{"formula": "Sr₂HfSnO₆ (strontium hafnium tin oxide)", "sg": "P4/m, no. 83", "xc": "PBEsol", "V/N [Å³/atom]": 13.4}
{"formula": "LaH2F", "sg": "P6/mmm", "case": "-1% uniaxial strain along [11-20]", "xc": "WC", "calculated electronic band gap [eV]": 2.40}
{"formula": "ordered Mg₀.₂Zn₀.₈O", "sg": "R3̄m, no. 166", "xc": "r2SCAN", "V/N [Å³/atom]": 9.7}
{"formula": "HfSiC2", "sg": "R3m", "xc": "r2SCAN0", "calculated electronic band gap [eV]": 2.91}
{"formula": "antimony telluride", "case": "2D form, both in-plane lattice constants changed by +0.5%", "xc": "HSE06", "calculated lowest direct band-gap energy E_dir [eV]": 1.143}
{"formula": "Gd-Mn-Co-Ni compound GdMn₂Co₉Ni", "sg": "Imm2, no. 44", "xc": "PBE+U", "E_form [eV/atom]": -0.02}
{"formula": "hexagonal lithium iodide", "xc": "HSE06@PBE", "calculated electronic band gap [eV]": 5.36, "measured": "LiI (P63mc): optical gap = 6.12 eV (film, exciton spectrum)"}
{"formula": "Sr2TiSnO6", "sg": "P4/mmm", "case": "P4/mmm order with 67% unlike pairs", "xc": "rev-vdW-DF2", "calculated electronic band gap [eV]": 2.93}
{"formula": "MgPb₂TeO₆", "sg": "P4/mmm, no. 123", "case": "ordered P4/mmm structure with 33% unlike-atom pairs", "xc": "PBE", "V/N [Å³/atom]": 13.5, "measured": "MgPb2TeO6 (Fm-3m): volume = 12.79 Å³/atom (diffraction)"}
{"formula": "zinc-blende GeC", "sg": "F-43m", "case": "-2.25% biaxial strain in the (110) plane, other dimensions held", "xc": "PBEsol", "average nearest-neighbour interatomic distance [Å]": 1.939, "shortest Ge–neighbor distance in the first coordination shell [Å]": 1.939, "maximum first-shell bond length around germanium [Å]": 1.954}
{"formula": "In₈P₃As₂Sb₃", "sg": "P3m1, no. 156", "xc": "PBE", "theoretical density [g/cm^3]": 5.137, "average nearest-neighbour interatomic distance [Å]": 2.674, "lattice parameter a [Å]": 4.423, "c-axis length [Å]": 29.13, "average of the 4 shortest interatomic distances from the In site [Å]": 2.719}
{"formula": "Fe2Co3Ni3", "sg": "P-4m2", "case": "-3% biaxial strain in the (001) plane, other dimensions held", "xc": "MEAM (force field)", "E(ε) − E(0) [meV/atom]": 30.91, "average in-plane stress (σxx + σyy)/2 (tensile > 0) [GPa]": -15.81}